As measured, CsCl (Pm-3m) has a volume of 35.04 Å³/atom (diffraction).
Task: estimate the DFT-PBE result for alpha-CsCl (space group Pm$\bar{3}$m).
Answer: volume 37.1 Å³/atom

Q: What does DFT (r2SCAN) give for Zr2Rh4AlSb (space group R-3m) (+2% biaxial strain in the (0001) plane)?
A: The volume is 16.8 Å³/atom.

As measured, Rb2Se (Fm-3m) has a volume of 42.97 Å³/atom (diffraction).
Q: What does SCAN give for antifluorite Rb$_2$Se (space group Fm$\bar{3}$m)?
A: The volume is 42.9 Å³/atom.

Q: What does SevenNet-0 (machine-learned potential) give for Pd$_2$LiBi (space group Pm$\bar{3}$m)?
A: The volume is 17.6 Å³/atom.

Q: What does PET-OMAD-S (machine-learned potential) give for Ga2AsSb (space group P3m1) (+1% biaxial strain in the (0001) plane)?
A: The volume is 26.0 Å³/atom.

Task: estimate the GFN1-xTB (tight binding) result for Ag3AuI4 (space group P3m1) (-1% biaxial strain in the (0001) plane) (remark: doubtful: it relaxed to a cell whose proportions differ from the given one's by over 8%).
Answer: volume 33.1 Å³/atom

Task: estimate the DFT-PBEsol result for Ga2Al2SnO8 (space group C2/m) (+2% biaxial strain in the (100) plane).
Answer: volume 11.4 Å³/atom

Task: estimate the PET-OMat-S (machine-learned potential) result for CuY$_2$SnS$_6$ (space group P$\bar{6}$m2).
Answer: volume 23.9 Å³/atom

Experimentally, unstrained HgS (P3221) has a volume of 23.55 Å³/atom (diffraction).
Q: What does DFT (LDA) give for cinnabar (HgS) (space group P3$_2$21) (-2% biaxial strain in the (0001) plane)?
A: The volume is 21.3 Å³/atom.

In experiments on unstrained InAs (F-43m), the volume is 27.79 Å³/atom (diffraction).
Q: What does SevenNet-l3i5 (machine-learned potential) give for rock-salt InAs (space group Fm-3m) (+1.6% biaxial strain in the (111) plane)?
A: The volume is 24.2 Å³/atom.

Q: What does DFT-PBE give for Sn$_2$PbSeTe$_2$ (space group P2$_1$/m)?
A: The volume is 31.9 Å³/atom.

Q: What does DFT-PBEsol give for ordered In$_{0.5}$Al$_{0.5}$ (space group Cmmm)?
A: The volume is 21.5 Å³/atom.

Task: estimate the DFT-PBE result for In$_3$O$_4$Cl (space group P4/mmm).
Answer: volume 16.4 Å³/atom

Q: What does DFT (r2SCAN) give for Ba$_2$FeNbO$_6$ (space group Fm$\bar{3}$m)?
A: The volume is 13.4 Å³/atom.

When unstrained CrP (Pnma) is measured, the volume is 12.47 Å³/atom (diffraction).
Task: estimate the PET-OMat-S (machine-learned potential) result for MnP-type CrP (-3% biaxial strain in the (100) plane).
Answer: volume 11.7 Å³/atom

Task: estimate the DFT-PBEsol result for BaSrSb4O12 (space group P2/m) (+2.25% uniaxial strain along [100]).
Answer: volume 15.4 Å³/atom

Task: estimate the SevenNet-l3i5 (machine-learned potential) result for Pt$_3$Pd$_5$Si$_8$ (space group Pm).
Answer: volume 15.3 Å³/atom

Task: estimate the PBE+U result for CsCoB3F12 (space group Cm).
Answer: volume 15.4 Å³/atom

Task: estimate the DFT-PBEsol result for PdNiGe2 (space group P21/m).
Answer: volume 14.5 Å³/atom

When Se (P3121) is measured, the volume is 27.26 Å³/atom (diffraction).
Task: estimate the DFT-PBEsol result for Se (space group P3$_1$21).
Answer: volume 24.0 Å³/atom

Q: What does PET-OMat-S (machine-learned potential) give for MgMnOSe (space group Pm) (+1% biaxial strain in the (010) plane)?
A: The volume is 15.9 Å³/atom.

Experiment gives InGaO3 (P63/mmc) a volume of 11.42 Å³/atom (diffraction).
Task: estimate the PET-OMat-S (machine-learned potential) result for InGaO$_3$ (space group Cm).
Answer: volume 12.7 Å³/atom

Q: What does DFT-PBE give for HfGeSiO6 (space group P2)?
A: The volume is 18.4 Å³/atom.

Task: estimate the SevenNet-l3i5 (machine-learned potential) result for MgSn2O5 (space group Cmcm).
Answer: volume 13.5 Å³/atom